First-principles data

[r2SCAN] tetragonal Ga2Ir2Y (P4/nmm, No. 129): mean atomic volume = 18 A^3/atom
[r2SCAN] tetragonal AuPd2Zr2 (I4/mmm, No. 139): mean atomic volume = 18 A^3/atom
[r2SCAN] MgCr2S4 (Fd-3m): mean atomic volume = 19 A^3/atom
[r2SCAN+rVV10] BaGeTeO6 (P-6c2): mean atomic volume = 14 A^3/atom
[vdW-DF3-opt2] orthorhombic WTe2 (Pmn2_1, No. 31): mean atomic volume = 26 A^3/atom
[r2SCAN] orthorhombic Co5Dy2B4 (Fmmm, No. 69): mean atomic volume = 11 A^3/atom
[r2SCAN] Ho2ZnSb4 (P-4m2): mean atomic volume = 26 A^3/atom
[vdW-DF3-opt2] cubic CdPb3Se4 (Pm-3m, No. 221): mean atomic volume = 28 A^3/atom
[r2SCAN] Na2EuGeS4 (I-42m): mean atomic volume = 24 A^3/atom
[r2SCAN+U] Cu2(PO4)F (C2/c): mean atomic volume = 11 A^3/atom [observed: volume 10.70 Å³/atom (diffraction)]
[r2SCAN] LiFe6Ge4 (R-3m): mean atomic volume = 13 A^3/atom [observed: volume 13.13 Å³/atom (diffraction)]
[r2SCAN] Ag2GeTe2Se (Cc): mean atomic volume = 28 A^3/atom
[r2SCAN] cubic Ni3MgB (Pm-3m, No. 221): mean atomic volume = 11 A^3/atom
[r2SCAN+U] rhombohedral CrSc3O6 (R-3, No. 148): mean atomic volume = 11 A^3/atom
[r2SCANh] monoclinic V3CaO8 (P2_1/m, No. 11): mean atomic volume = 12 A^3/atom
[r2SCAN] orthorhombic GaDy4S2 (Cmcm, No. 63): mean atomic volume = 24 A^3/atom
[r2SCAN+rVV10] cubic Na3TeF (Pm-3m, No. 221): mean atomic volume = 20 A^3/atom
[r2SCAN+U] orthorhombic TiSc2O5 (Cmc2_1, No. 36): mean atomic volume = 12 A^3/atom
[r2SCAN] HP3-SiS2: mean atomic volume = 22 A^3/atom [observed: volume 21.34 Å³/atom (diffraction)]
[r2SCAN] Sc2Mn3Al (C2): mean atomic volume = 18 A^3/atom
[B3LYP] InP: mean atomic volume = 27 A^3/atom [observed: volume 25.27 Å³/atom (diffraction)]
[r2SCAN+rVV10] HgZnSn2Sb4 (I-4): mean atomic volume = 33 A^3/atom
[HSE06] tetragonal Zn2SiTe4 (I-4, No. 82): mean atomic volume = 30 A^3/atom
[r2SCAN+rVV10] tetragonal ZnBaAsH (P4/nmm, No. 129): mean atomic volume = 21 A^3/atom